LiAgGeS3 (P21), (001)-plane biaxial strain: +2%, cell clamped out of plane | revPBE+D3(BJ) | calculated bandgap energy 1.5 eV
ordered Hg0.25Zn0.75S (Pm) | WC | calculated bandgap energy 1.0 eV
ordered Cd0.25Zn0.75S (P3m1) | MACE-MPA-0 (machine-learned potential) | E_form -0.7 eV/atom
α-trisilicon tetranitride | HSE06@PBE | calculated bandgap energy 6.1 eV [experimental value: optical gap 5.6 eV (powder, diffuse reflectance edge)]
Si2CGe (P3m1), under biaxial strain of +1.5% in the (0001) plane | PET-OMAD-S (machine-learned potential) | E(ε) − E(0) 2.814 meV atom⁻¹ | average in-plane stress (tensile positive) 2.009 GPa
Cd3HgSTe3 (Pm), under biaxial strain of -0.5% in the (100) plane | PBEsol | E(ε) − E(0) 0.472 meV atom⁻¹ | average in-plane stress (tensile positive) -0.393 GPa
Nb2O5 (P2/m) | PBE | calculated direct gap Eg,dir 2.582 eV [experimental value: Nb2O5 (orthorhombic, Pbam): band gap 3.5 eV]
InAuB2C2 (P-3m1), fixed LiAuB2C2 cell | r2SCAN+rVV10 | density of states within about 0.2 eV of the Fermi energy 0.174 states/eV per atom
MnFe2CoB2 (Cm), +0.8% biaxial strain in the (001) plane | SevenNet-0 (machine-learned potential) | E(ε) − E(0) 1.098 meV atom⁻¹ | average in-plane stress (tensile positive) 2.452 GPa
MnFeNi2 (Pmmm), on the lattice of MnFePt2 | PBEsol | density of states within about 0.4 eV of the Fermi energy 0.944 states/eV per atom | maximum local spin moment 3.585 μ_B
zinc-blende HgSe (F-43m) | PBE | cell volume per atom 31 Å^3/atom [experimental value: volume 28.07 Å³/atom (diffraction)]
AuSn3 (P4/mmm) | PBEsol | D_calc 9.033 g/cm³ | avg. NN distance rNN 2.787 angstrom | unit cell dimension a 2.954 angstrom | unit-cell edge length c 11.65 angstrom | mean first-shell distance ⟨R⟩ for the Sn site 2.934 angstrom
CoV2P4O14 (P-1) | PBE+U | E_form -2.6 eV/atom
CsMnH3 (Pm-3m) | PW91 | maximum local spin moment 4.172 μ_B
RuAu4 (R-3m), under biaxial strain of +1.5% in the (0001) plane | PBE | total magnetic moment per atom 0.2 μB per atom
Au2AgSb (P-6m2) | PBE | density of states within about 0.2 eV of the Fermi energy 0.440 states/eV per atom | Fermi-surface average of vF 8.397 10⁵ m/s
FeCo3PtNi3 (P4mm), +2% uniaxial strain along [001] | PBE | cell volume per atom 12 Å^3/atom
Pt2Ge (P63/mmc) | PBE | E_form -0.2 eV/atom
indium metal (In) (P6/mmm) | PBE (remark: doubtful) | avg. NN distance rNN 3.163 angstrom | unit cell dimension a 5.554 angstrom | mean first-shell distance ⟨R⟩ for the In site 3.445 angstrom
TiPb2S4Se2 (P-3m1), fixed TiSn2S4Se2 cell | optB88-vdW | density of states within about 0.2 eV of the Fermi energy 0.456 states/eV per atom
TaWC (P3m1) | PET-OMAD-S (machine-learned potential) | VRH shear modulus G 121.6 GPa | Young's modulus E in the Hill approximation 318.1 GPa | elastic constant C11 455.4 GPa | elastic constant C12 157.6 GPa | elastic constant C13 196.9 GPa | elastic constant C33 474.3 GPa
In4PAs3 (R3m) | GFN1-xTB (tight binding) | bulk modulus B0 56 GPa
WAsBi (Pmn21) | r2SCAN | density of states within about 0.2 eV of the Fermi energy 0.493 states/eV per atom
PbGe (I-4m2) | PBE | cell volume per atom 26 Å^3/atom